First-principles data

Within PBE+D3(BJ), WReS2Se2 (P-6m2) (at 6 GPa) is found to have a volume of 17.1 Å3/atom. Measurements on unstrained Ag3PS4 (Pmn21) find a volume of 21.32 Å³/atom (diffraction). Within SevenNet-0 (machine-learned potential), Ag3PS4 (Pmn2_1) (ε_biax = +1.2% in the (001) plane) is found to have a volume of 22.0 Å3/atom. Experimentally, TiAg (P4/mmm) has a volume of 17.17 Å³/atom (diffraction). TiAg (Pm-3m) was studied in DFT (PBE), where its volume equals 17.7 Å3/atom. When NiFe (P4/mmm) at ambient pressure is measured, the volume is 11.49 Å³/atom (diffraction). NiFe (Pm-3m) (external pressure of 7.5 GPa) was studied in MACE-MPA-0 (machine-learned potential), where its volume equals 11.3 Å3/atom. Within PET-MAD-S 1.6 (machine-learned potential), GeSi9C2 (P3m1) (+2.25% biaxial strain in the (0001) plane) is found to have a volume of 17.7 Å3/atom. Within MACE-MPA-0 (machine-learned potential), Cu2ZnTiS4 (I-42m) is found to have a volume of 19.5 Å3/atom. Within DFT (PBEsol), Zr3N2O3 (Cmc21) (-2% biaxial strain in the (100) plane) is found to have a volume of 13.9 Å3/atom. In the lab, InTe (Fm-3m) shows a volume of 29.22 Å³/atom (diffraction). Within DFT (LDA), InTe (P63/mmc) is found to have a volume of 29.3 Å3/atom. Within DFT (PBE), Fe2PtNi (P2/m) is found to have a volume of 12.8 Å3/atom. HfZrO4 (Pc) (-2% uniaxial strain along [010]) was studied in AM05, where its volume equals 11.0 Å3/atom. ordered Sn0.25Si1.25Ge0.5C (P3m1) (ε_biax = +1.5% in the (10-10) plane) was studied in DFT (PBE), where its volume equals 15.0 Å3/atom. Within PET-MAD-S 1.6 (machine-learned potential), InAl4BN6 (Cm) (at 3 GPa) is found to have a volume of 10.3 Å3/atom. Within PET-MAD-S 1.6 (machine-learned potential), CoVSe4 (Cmmm) (at 5 GPa) is found to have a volume of 18.2 Å3/atom. Ba2Ni5Ge4 (C2/m) was studied in DFT (r2SCAN), where its volume equals 19.1 Å3/atom. Within PBE+D3, SrBiSbO6 (P312) (external pressure of 5 GPa) is found to have a volume of 15.1 Å3/atom. ordered ReS0.5SeTe0.5 (P3m1) was studied in DFT (LDA), where its volume equals 19.4 Å3/atom. In experiments on ZnS (16-layer polytype, P63mc), the volume is 19.78 Å³/atom (diffraction). 6H-ZnS (P63mc starting geometry (form 2)) was studied in DFT (PBE), where its volume equals 20.2 Å3/atom. ScInAl2N4 (P3m1) (at 1.5 GPa) was studied in DFT (PBE), where its volume equals 12.9 Å3/atom. TaNbO5 (Pm) (ε_biax = -1.5% in the (001) plane) was studied in MACE-MPA-0 (machine-learned potential), where its volume equals 14.1 Å3/atom. Within DFT (PBEsol), TiSiC2 (P3m1) (P3m1 ordering, 38% unlike pairs) is found to have a volume of 11.6 Å3/atom. In the lab, Na2SiO3 (Cmc21) shows a volume of 12.58 Å³/atom (diffraction). Within SevenNet-l3i5 (machine-learned potential), Na2SiO3 (Cmc2_1) is found to have a volume of 13.3 Å3/atom. Within DFT (PBEsol), ordered NaTa0.5Nb0.5O3 (Pmm2) (external pressure of 12 GPa) is found to have a volume of 11.6 Å3/atom. Cd3SeTe2 (Imm2) (ε_biax = -0.75% in the (010) plane) was studied in WC, where its volume equals 32.1 Å3/atom. NaAgH2O2 (P2_12_12) was studied in DFT (PBEsol), where its volume equals 10.7 Å3/atom.